DFT results

the GaAl2P2Sb(010) surface (Cm, no. 8) (8.0 Å film) was studied in HSE12s+SOC, where its calculated energy band gap equals 1.7 eV.
ordered In0.8Al0.2As0.1P0.1Sb0.8 (C222, no. 21) was studied in HSE06, where its calculated energy band gap equals 0.6 eV.
Within LDA, AgCuAl3 (I4mm, no. 107) is found to have a calculated energy band gap of 0.0 eV.
Within vdW-DF-cx, SiSSe (P21/c, no. 14) is found to have a calculated energy band gap of 2.9 eV.
the ilmenite-type ZnGeO3(10-11) surface (R-3, no. 148) (4.1 Å film) was studied in HSEsol, where its calculated energy band gap equals 3.9 eV.
Within r2SCAN+SOC, the BaNiAuP(101) surface (P4/nmm, no. 129) (7.3 Å film) is found to have a calculated energy band gap of 0.0 eV.
Within HSE12, a nanosheet of SrCdAsI (R-3m, no. 166) (1 layer) is found to have a calculated energy band gap of 1.7 eV.
Within r2SCAN+D3(BJ), Al2S2Se (C2/m, no. 12) is found to have a calculated energy band gap of 2.5 eV.
Within r2SCAN, the CoAlF6(10-10) surface (R-3, no. 148) (7.2 Å film) is found to have a calculated energy band gap of 0.6 eV.
RhPt4 (R-3m, no. 166) was studied in r2SCAN, where its calculated energy band gap equals 0.0 eV.
Within HSE06, ThTlAuSe3 (Cmcm, no. 63) is found to have a calculated energy band gap of 2.1 eV.
Within HSE06, Rb2AgRhCl6 (Fm-3m, no. 225) is found to have a calculated energy band gap of 2.2 eV.
Within HSE06+D3, BiSb3Se4Te2 (Cm, no. 8) is found to have a calculated energy band gap of 1.0 eV.
Within HSE06, Ba2MnO4 (I4/mmm, no. 139) (remark: not the ground state; doubtful) is found to have a calculated energy band gap of 0.4 eV.
Within LDA, a nanosheet of 14H-PbI2 (1 layer) is found to have a calculated energy band gap of 2.5 eV. Experimentally, PbI2 (R-3m) has a band gap of 2.8 eV (film, 2 layers, scanning tunnelling spectroscopy).
ZrMn3In6 (Pm, no. 6) was studied in r2SCAN, where its calculated energy band gap equals 0.0 eV.
A nanosheet of NiSe (P-3m1, no. 164) (4 layers) was studied in HSE06, where its calculated energy band gap equals 0.0 eV.
Within r2SCAN, the FeCN2(11-20) surface (P63/mmc, no. 194) (6.1 Å film) (remark: not the ground state) is found to have a calculated energy band gap of 0.2 eV.
Within PBEsol, the MgTaGe(001) surface (P4/nmm, no. 129) (14.0 Å film) is found to have a calculated energy band gap of 0.0 eV.
Within BEEF-vdW, the Sr3In4Ge2(010) surface (C2/m, no. 12) (9.2 Å film) is found to have a calculated energy band gap of 0.0 eV.
The (100) surface of Ca2PtO4 (Pbam) (5.7 Å film) was studied in HISS+SOC, where its calculated energy band gap equals 2.0 eV.
Within HSE06, SrAs2S6 (P-31m, no. 162) is found to have a calculated energy band gap of 1.2 eV.
Ti2RuB2 (P4/mbm) was studied in HSE06, where its calculated energy band gap equals 0.0 eV.
FeTaNbO6 (Cm, no. 8) was studied in r2SCAN, where its calculated energy band gap equals 0.8 eV.